## cubic calcium fluoride, (111) face, 9.2 Å thick film
HSE06@PBE results
calculated smallest direct gap: 9.055 eV
measured: bulk CaF2 (Fm-3m): smallest direct gap = 12.1 eV (far-UV reflectance)

## SnGeO4 in Cmmm, (100) surface, 12.9 Å film
hybrid DFT (HSE06) results
calculated smallest direct gap: 2.311 eV